Computed values

DFT-PBE gives Cd₄Mg₂S₅Te (space group P3m1) a bulk elastic modulus of 49 GPa. DFT-r2SCAN gives Ba2ScTaO6 (space group P4/mmm) (remark: doubtful) an average electron effective mass of 0.47 m0. DFT (LDA) gives Bi₃GeSbTe₇ (space group P3m1) (uniaxially strained by +1.2% along [112̄0]) (remark: doubtful: the gap is so narrow that the bands may be inverted) an average electron effective mass of 0.10 m0. DFT-PBE predicts that Ba₂O₆SnTi (space group P4/mmm) has an enthalpy of formation of -2.66 eV per atom. PBEsol+U predicts that an ultrathin sheet of Cl₄FeMn has a VBM depth below vacuum of 6.97 eV. DFT-PBEsol predicts that dhcp Pd (space group P6₃/mmc) has a density of electronic states g(E) within roughly 0.2 eV on either side of the Fermi level of 2.165 states/eV per atom and a mean carrier speed at the Fermi energy of 2.377 10⁵ m/s. DFT-PBE predicts that Hf₂O₈TiZr (space group C222) has an atomic volume of 13.6 Å3/atom. PET-MAD-S 1.6 (machine-learned potential) predicts that HfN (space group P63/mmc) (-3% biaxial strain in the (0001) plane) has an atomic volume of 10.9 Å3/atom. In experiments on unstrained HfN (Fm-3m), the volume is 11.53 Å³/atom (diffraction). GFN1-xTB (tight binding) predicts that ordered W₀.₅Mo₀.₅Se₂ (space group P6̄m2) (biaxial ε∥ = +3%, (0001) plane) has a min. optical phonon freq. at Γ (imag. as negative) of 17.07 1/cm. MACE-MPA-0 (machine-learned potential) predicts that LaIrSi3 (space group I4mm) (-2.25% biaxial strain in the (110) plane, other dimensions held) has a min. optical phonon freq. at Γ (imag. as negative) of 109.8 1/cm. DFT-PBEsol gives ordered Sn₀.₇₅Ge₀.₂₅O₂ (space group I4̄2m) (biaxial ε∥ = -1.2%, (001) plane) an atomic volume of 10.7 Å3/atom. PET-OMat-S (machine-learned potential) gives TaVCN (space group P31m) (+0.75% uniaxial strain along [11-20]) a strain energy per atom of 0.881 meV per atom and an axial stress under uniaxial loading (tensile positive) of 3.734 GPa.